Calculated properties

| formula | symmetry | method | result | measured |
|---|---|---|---|---|
| BaYbI4 | P2/m, No. 10 | r2SCAN+rVV10 shifted to the HSE06 gap | refractive index at 589 nm normal to the bc plane 1.86; nb(589 nm) 1.93; n (E ∥ c, λ = 589 nm) 1.95 | - |
| LaCu3Se3 | R-3, No. 148 | r2SCAN shifted to the HSE06 gap | ordinary refractive index at 589 nm 3.44; n (E ∥ c, λ = 589 nm) 3.76 | - |
| oP32-Ge | - | r2SCAN shifted to the HSE06 gap | refractive index na at 589 nm 5.13; nb(589 nm) 4.81; n (E ∥ c, λ = 589 nm) 5.14 | Ge (Fd-3m): refractive index 4 (rounded), refractive index 4.02 (infrared range) |
| Rb2CuPS4 | Fddd, No. 70 | r2SCAN+rVV10 shifted to the HSE06 gap | refractive index na at 589 nm 2.19; nb(589 nm) 2.04; n (E ∥ c, λ = 589 nm) 2.01 | - |
| RbPuBrCl3 | C2/m, No. 12 | r2SCAN+rVV10 shifted to the HSE06 gap | refractive index (589 nm, 28° from c) 1.74; nb(589 nm) 1.78; refractive index for 589 nm light polarised at an angle of 11° to the a-axis 1.78 | - |
| KNaTeO4 | P21/m | r2SCAN shifted to the HSE06 gap | nb(589 nm) 1.63; n (E ∥ c, λ = 589 nm) 1.64; refractive index at 589 nm normal to the bc plane 1.68 | - |
| LiYPaS4 | Imma, No. 74 | r2SCAN+rVV10 shifted to the HSE06 gap | refractive index na at 589 nm 2.10; nb(589 nm) 2.47; n (E ∥ c, λ = 589 nm) 2.37 | - |
| Tl3MoCl7 | Cm, No. 8 | r2SCAN+U+rVV10 shifted to the HSE06 gap | nb(589 nm) 1.69; refractive index for 589 nm light polarised at an angle of 24° to the a-axis 2.03; refractive index (589 nm, 58° from c) 2.30 | - |
| GaCrTaO6 | P42nm, No. 102 | r2SCAN+U shifted to the HSE06 gap | ordinary refractive index at 589 nm 2.72; n (E ∥ c, λ = 589 nm) 2.78 | - |
| CuMg(SO4)2 | P21/c | r2SCAN shifted to the HSE06 gap | refractive index at 589 nm normal to the bc plane 1.63; nb(589 nm) 1.69; n (E ∥ c, λ = 589 nm) 1.73 | - |
| CaNb2O6 | P-31m, No. 162 | r2SCAN shifted to the HSE06 gap | ordinary refractive index at 589 nm 2.20; n (E ∥ c, λ = 589 nm) 2.00 | CaNb2O6 (fersmite, Pbcn): refractive index 2.1 (single crystal, middle principal value); CaNb2O6 (Pbcn): refractive index 2.19 (along c, immersion in S-Se melts) |
| Sc2P3N7 | P-421m, No. 113 | r2SCAN shifted to the HSE06 gap | ordinary refractive index at 589 nm 2.26; n (E ∥ c, λ = 589 nm) 2.35 | - |
| TiP2S6 | Fdd2, No. 43 | r2SCAN+rVV10 shifted to the HSE06 gap | refractive index na at 589 nm 2.60; nb(589 nm) 2.81; n (E ∥ c, λ = 589 nm) 3.12 | - |
| Cu2TeSeS2 | Cmc21 | r2SCAN shifted to the HSE06 gap | refractive index na at 589 nm 4.59; nb(589 nm) 3.23; n (E ∥ c, λ = 589 nm) 4.38 | - |
| LaAuO2 | P63/mmc | r2SCAN shifted to the HSE06 gap | ordinary refractive index at 589 nm 2.25; n (E ∥ c, λ = 589 nm) 2.18 | - |
| C10H10N2NiS8 | P21/c, No. 14 | r2SCAN+rVV10 shifted to the HSE06 gap | nb(589 nm) 1.88; refractive index along c* at a wavelength of 589 nm 1.91; refractive index na at 589 nm 2.45 | - |